PBE0@PBE gives the Ga3PAs2 (100) surface (Imm2) (6.0 Å film) a calculated minimum vertical band gap of 2.217 eV.
DFT (LDA) gives the PbSnSTe (11-20) surface (R3m) (11.0 Å film) a calculated minimum vertical band gap of 0.703 eV.
DFT-r2SCAN predicts that the (110) surface of zinc-blende SiGe (F-43m) (6.0 Å film, hydrogen-capped) has a calculated minimum vertical band gap of 1.788 eV.
DFT-HSE06 predicts that the beta-NaFeO2-type MgSiN2 (010) surface (6.5 Å film) has a calculated minimum vertical band gap of 4.231 eV. Experiment gives MgSiN2 (Pna21) a smallest direct gap of 6.35 eV (film, optical transmittance).
PBE0@PBE gives the GaInAlPSb2 (110) surface (C222_1) (5.7 Å film) a calculated minimum vertical band gap of 2.026 eV.
HSE06@PBE gives the Rb2S3 (100) surface (Cmc2_1) (7.4 Å film) a calculated minimum vertical band gap of 2.760 eV.
DFT-PBE predicts that the SnRbCsBr6 (110) surface (F-43m) (7.9 Å film) has a calculated minimum vertical band gap of 1.714 eV.
HSE06@PBE predicts that the Ge2N2O (010) surface (Cmc2_1) (8.8 Å film) has a calculated minimum vertical band gap of 2.880 eV.